DFT results

[PBE+D3(BJ)] NbW3S8 (Pmm2, no. 25), biaxially strained by +1% in the (010) plane: a-axis length = 3.221 Å, unit-cell edge length b = 11.95 Å, cell length c = 5.588 Å, ρ = 6.957 g/cm3, mean NN distance = 2.419 Å, shortest center-to-vertex distance in the S coordination polyhedron = 2.408 Å
[optB88-vdW] TiAl2 (Cmmm, no. 65): minimum optical phonon frequency ω_min at the Γ point (imaginary modes negative) = 205.1 cm⁻¹
[PET-OMat-S (machine-learned potential)] V2CSi (R-3m, no. 166): heat of formation = -0.5 eV atom⁻¹
[DFT (PBEsol)] W: average volume per atom = 16 Å3/atom; vs measured: volume 15.85 Å³/atom (298 K, diffraction)
[RPBE] CGeSi (P3m1): average volume per atom = 15 Å3/atom
[DFT (PBEsol)] SnSi2 (Cm, no. 8): bulk modulus K = 70 GPa
[WC] Ba2TiSnO6 (P4/mmm) (remark: doubtful: it includes the strain energy of another functional's geometry): heat of formation = -2.7 eV atom⁻¹
[GLLB-SC] wurtzite AlN (P63mc): conduction-band effective mass = 0.32 mₑ